Calculated properties

When CoNi3Al4 (space group #229) is calculated with revTPSS, the net moment is 0.14 μB per atom. When MoPd3 (space group #139) is calculated with DFT-PBEsol, the elastic Debye temperature is 405.6 K. When Al3Ag (space group #123) is calculated with MACE-MPA-0 (machine-learned potential), the elastic constant C44 is 15.91 GPa, the Poisson's ratio (Hill average) is 0.389, the longitudinal speed of sound in a polycrystal is 4.973 km/s, the transverse speed of sound in a polycrystal is 2.118 km/s and the elastic Debye temperature is 278.9 K. Measurements on unstrained SiC (P63mc) find a volume of 10.34 Å³/atom (diffraction). When 2H-carborundum (under biaxial strain of +1.6% in the (0001) plane) is calculated with PBE+D3(BJ), the volume is 10.7 Å³ per atom.